First-principles data

| Compound | Symmetry | Case | Functional | Remark | Result | experimental value |
|---|---|---|---|---|---|---|
| orthorhombic Ta2O5 (tantalum(V) oxide) | Cmmm, #65 | (100)-plane biaxial strain: +3.6%, cell clamped out of plane | HSE | - | calculated minimum vertical band gap 3.978 eV; strain energy per atom 63.60 meV/atom; half-trace of the in-plane stress tensor (compression negative) 18.81 GPa | unstrained Ta2O5 (Amm2): band gap = 4.0 eV (powder, diffuse reflectance) |
| trigonal Sn3S2Se4 | P3m1, #156 | - | r²SCAN+D3(BJ) | - | a 3.771 Å; lattice parameter c 18.40 Å; calculated density 5.394 g cm⁻³; average nearest-neighbor distance 2.655 Å; shortest center-to-vertex distance in the Sn coordination polyhedron 2.607 Å; maximum first-shell bond length around tin 2.698 Å | - |
| tetragonal LaW2Al4 | I4/mmm, #139 | - | MACE-MPA-0 (machine-learned potential) | without LO-TO splitting | highest optical phonon frequency at Γ 245 cm^-1 | - |
| A15 V3Au | - | - | HSEsol | - | calculated band gap 0.0 eV | band gap = 0 eV (A15, a metal, no gap) |
| orthorhombic LaMg | Cmcm, #63 | - | LAK | - | N(E) within ~0.2 eV of E_F 0.947 states/eV per atom; avg. Fermi velocity v_F 3.254 10⁵ m/s | - |
| monoclinic GaIn2BP4 | Pm, #6 | - | r²SCAN | - | a 5.484 Å; unit cell dimension b 3.805 Å; lattice parameter c 7.761 Å; calculated density 4.451 g cm⁻³; average nearest-neighbor distance 2.226 Å; lattice angle β of the conventional cell 90.03 ° | - |
| tetragonal ordered CsNa0.75Li0.25Se | I-42m, #121 | - | GGA-PBEsol | - | hole eff. mass (directional harmonic avg.) 1.026 m0; G_H 10.20 GPa; E_VRH 26.17 GPa; highest zone-center phonon frequency of the computed cell 256.6 cm^-1; mixing enthalpy with respect to P4/nmm CsNaSe and P4/nmm CsLiSe 10.12 meV/atom; isotropic Poisson ratio (VRH) 0.283 | - |
| BaSbAsO6 | P312 | - | WC | doubtful | hole eff. mass (directional harmonic avg.) 3.313 m0 | - |
| monoclinic Sc4PAsBiSb | P2/m, #10 | - | vdW-DF-cx | - | V/N 22 Å³/atom | - |
| orthorhombic ZrSSe | Pnma, #62 | - | GFN1-xTB (tight binding) | doubtful: it relaxed to a cell whose proportions differ from the given one's by over 8% | V/N 22 Å³/atom | - |
| tetragonal ordered Hf0.75Ti0.25C | P4/mmm, #123 | - | PBEsol+DMFT | - | largest screened d-shell local moment in the paramagnetic phase 0.053 Bohr magnetons; highest instantaneous on-site magnetic moment of the d electrons 1.474 Bohr magnetons; quasiparticle mass renormalisation 1.014 | - |
| cubic CuAl3 | Pm-3n, #223 | - | PET-OMAD-S (machine-learned potential) | - | min. optical phonon freq. at Γ (imag. as negative) 34.53 cm^-1 | - |
| B2NP | I-42d | at 6 GPa | GGA-PBEsol | - | calculated band gap 2.2 eV | - |
| tetragonal AcSBr | P4/nmm, #129 | - | r²SCAN | - | V/N 32 Å³/atom | - |
| chalcopyrite-type CuPN2 | - | uniaxial strain ε = -2.4% along [001] | r²SCAN | - | a 4.503 Å; lattice parameter c 7.507 Å; calculated density 5.346 g cm⁻³; average nearest-neighbor distance 1.758 Å; shortest center-to-vertex distance in the Cu coordination polyhedron 2.103 Å; maximum first-shell bond length around copper 2.103 Å | unstrained CuPN2 (I-42d): a = 4.503, c = 7.616 Å (powder X-ray diffraction) |
| monoclinic ordered InGaS2.5Se0.5 | C2, #5 | uniaxial strain ε = -3% along [100] | GGA-PBEsol | without LO-TO splitting | highest optical phonon frequency at Γ 353 cm^-1 | - |
| tetragonal BeZn3Te4 | P-4m2, #115 | biaxial ε_∥ = +1.2%, (100) plane | GGA-PBEsol | - | ε_s 11 | - |
| tetragonal SrYZn | I4/mmm, #139 | - | GGA-PBEsol | - | V/N 31 Å³/atom | - |
| cubic CaAgSb | F-43m, #216 | - | vdW-DF-cx | - | min. optical phonon freq. at Γ (imag. as negative) 128.8 cm^-1 | - |
| Sc6Sb2PS3 | C2/m | - | rev-vdW-DF2 | - | N(E) within ~0.4 eV of E_F 0.442 states/eV per atom | - |
| monoclinic ordered In0.75Al0.25As0.25Sb0.75 | Cm, #8 | - | PET-OMAD-S+D3(BJ) (machine-learned potential) | - | transverse sound velocity v_t of the polycrystalline aggregate 1.964 km/s; Debye temperature Θ_D from the average sound velocity 209.7 K | - |
| monoclinic GaAlS3 | Cc, #9 | +1.5% [001] uniaxial strain, lateral dimensions fixed | LDA+SOC | - | calculated band gap 2.0 eV | - |
| monoclinic Cd4Zn2SeS3Te2 | C2, #5 | biaxial ε_∥ = -4.5%, (001) plane | revPBE0 | - | calculated minimum vertical band gap 2.230 eV; strain energy per atom 21.82 meV/atom; half-trace of the in-plane stress tensor (compression negative) -2.937 GPa | - |
| monoclinic Na2YBiO4 | P2/m, #10 | - | GGA-PBEsol | - | transverse sound velocity v_t of the polycrystalline aggregate 2.802 km/s; Debye temperature Θ_D from the average sound velocity 381.8 K | - |